First-principles data

Formula, Space group, Case, Functional, Remark, Result, observed
Sc2Zn2O5, R3m, "neutral Zn antisite on the Sc site (5-fold site), pure-element reservoirs, 36-atom supercell", DFT-r2SCAN, -, ΔEf 6.31 eV, -
NiAu2In (100) surface, I4/mmm, 4.0 Å thick film, SevenNet-l3i5 (machine-learned potential), -, surface energy γ 0.82 J/m², -
Sr2Au2Bi, -, "(110) surface slab, ~14 Å thick, indexed on the ordered crystal's axes", DFT-PBEsol, -, density of states within about 0.2 eV of the Fermi energy 0.318 states/eV per atom, -
lacunar spinel V4AlS8, F-43m, "S-site O (3-fold site), 3.12% O substitution", MS-PBEl, -, density of states within about 0.4 eV of the Fermi energy 0.269 states/eV per atom; spin polarisation of the electronic states near the Fermi level 90.68 %; total magnetization of the cell 28 μ_B; max. atomic spin moment ms 1.787 μ_B, -
MnTiF6 (001) surface, Fm-3m, 15.8 Å thick film, HISS, -, total magnetic moment per atom 0.62 Bohr magnetons per atom, -
PtTe (101) surface, P4_2/mmc, 3.4 Å thick film, DFT-HSE06, doubtful: it includes the strain energy of another functional's geometry, surface energy γ 0.78 J/m², -
W2N3, Cm, "neutral W interstitial, W-rich case, periodic cell with 30 atoms", MS0, doubtful: it includes the strain energy of another functional's geometry, ΔEf 2.60 eV, -
NiAgCu2In2, P3m1, "Ag-site Pd, on 1 of 6 sublattice sites", MACE-MPA-0 (machine-learned potential), -, substitution energy -0.78 eV, -
Hf4C2SbAs, P-6m2, "Hf-site Nb (site 1 of 2), on 1 of 16 sublattice sites", WC, doubtful: it includes the strain energy of another functional's geometry, substitution energy 0.54 eV, -
TlCuZrSe3 (110) surface, Cmcm, 3.7 Å thick film, DFT (LDA), -, E_vac − E_CBM 4.68 eV, -
Fe, -, "(0001) surface slab, t ≈ 8 Å, outermost Fe atoms replaced with Ag", DFT-r2SCAN, -, density of states within about 0.2 eV of the Fermi energy 0.533 states/eV per atom; spin polarisation of the electronic states near the Fermi level -53.21 %; max. atomic spin moment ms 2.672 μ_B, -
PdCu4Sb, F-43m, "neutral Cu vacancy, 24-site supercell", HISS, -, density of states within about 0.4 eV of the Fermi energy 0.324 states/eV per atom, -
Mg2SnSiN4, P222_1, "neutral N vacancy (next to 1 Si), 32-site supercell", DFT-HSE06, -, theoretical largest energy gap near the Fermi level 1.777 eV; theoretical energy separation between the highest filled and lowest empty states 0.648 eV; total magnetization of the cell 1 μ_B; max. atomic spin moment ms 0.098 μ_B, -
CaPbO3 (001) surface, Pnma, 11.3 Å thick film, MS0, -, E_vac − E_CBM 5.16 eV, -
Sr6Rh2Ag (11-20) surface, P-31m, 7.4 Å thick film, DFT-r2SCAN, doubtful, density of states within about 0.2 eV of the Fermi energy 0.602 states/eV per atom, -
Ca3Ga4Al2, C2/m, -, SevenNet-0 (machine-learned potential), -, heat of formation -0.46 eV/atom, -
ilmenite-type LiNbO3, R-3, "Ta substituting for Li, 1 in 8", evGW0@r2SCAN, -, theoretical largest energy gap near the Fermi level 2.980 eV; theoretical energy separation between the highest filled and lowest empty states 1.837 eV, "undoped LiNbO3 (R3c): band gap = 3.76 eV (powder, diffuse reflectance)"
Sn2Ge5C, Pm, "neutral Sn interstitial, pure-element reservoirs, 32-atom supercell", DFT-PBEsol, -, ΔEf 1.65 eV, -
wurtzite-stannite Cu2CdSiS4, -, "Cd-site W, on 1 of 4 sublattice sites", DFT-PBEsol, -, total magnetization of the cell 2 μ_B; max. atomic spin moment ms 0.827 μ_B, -
AuAg8 (110) surface, I4/mmm, 6.1 Å thick film, DFT-HSE06, "doubtful: the k-mesh, or the interpolation on it, may be too coarse", density of states within about 0.2 eV of the Fermi energy 0.292 states/eV per atom, -
MgIrP, P31m, "neutral P vacancy (next to 6 Ir and 3 Mg), pure-element reservoirs, 27-atom supercell", DFT (LDA), doubtful: it includes the strain energy of another functional's geometry, ΔEf 0.34 eV, -
Co3AgCu2, Pm, -, DFT-r2SCAN, -, a-axis length 3.618 Å; length of lattice vector b 3.641 Å; c lattice constant 5.851 Å; density 9.326 g/cm^3; avg. NN distance rNN 2.464 Å; average distance from Ag to its 12 nearest neighbors 2.639 Å, -
AgAlS2, P3m1, "Ag-site In, on 1 of 9 sublattice sites", GW (G0W0 from r2SCAN), -, theoretical largest energy gap near the Fermi level 1.939 eV; theoretical energy separation between the highest filled and lowest empty states 1.939 eV, "undoped AgAlS2 (chalcopyrite, I-42d): band gap = 3.13 eV"
Ca2Pd3RhGe2P2, C2, -, DFT-r2SCAN, -, average distance from Rh to its 4 nearest neighbors 2.425 Å; average distance from Pd to its 4 nearest neighbors 2.486 Å, -